Computed values

hexagonal phosphorus (space group P6₃/mmc) | r2SCAN | V/N: 26.6 Å^3/atom; vs experiment: P (Cmce): volume = 19.03 Å³/atom (293 K, diffraction)
CuCrO2 (space group P63/mmc) | r2SCAN+U+rVV10 | net magnetization: 0.00 μB/atom
monoclinic C₁₂N₂Br₂F₈ (space group P2₁/c) | r2SCAN+D4 | bulk elastic modulus: 13 GPa
monoclinic MnFeP₂ (space group P2₁/m) | r2SCAN | theoretical density: 6.06 g cm⁻³ | energy above the lowest-energy combination of other phases: 18 meV/atom | E_coh per atom: 4.15 eV per atom | DOS(E_F): 0.30 per eV per atom
orthorhombic MgCd₃Te₄ (space group Amm2) | the Wannier-Mott model (on r2SCAN's masses and permittivity) (remark: by the Wannier-Mott model) | theoretical exciton binding energy E_b accounted for in the optical band gap: 0.03 eV
monoclinic LiBeH₃ (space group C2) | r2SCAN | V/N: 9.1 Å^3/atom; vs experiment: LiBeH3 (Pnma): volume = 6.30 Å³/atom (diffraction)
fluorite-type PtIn₂, compare: mixture | PBEsol against the same mixture relaxed again | energy above the competing phase assemblage at the GGA-PBEsol level: -22 meV/atom
monoclinic vanadium pentoxide (space group C2/m) | HSE06 | theoretical minimum vertical gap between the valence and conduction bands: 3.31 eV; vs experiment: V2O5 (Pmmn): smallest direct gap = 2.3 eV (powder, diffuse reflectance)
Nb6Mo5Rh (space group Immm) | r2SCAN | E_form: -0.20 eV per atom
Ti₅Al₂C₃ MAX phase, (0001) face | r2SCAN | surface energy: 2.10 J/m2
CuAu-ordered InGaP₂ | r2SCAN | net magnetization: 0.00 μB/atom
orthorhombic Ca₂VO₃ (space group Immm) | r2SCAN+U | bulk elastic modulus: 120 GPa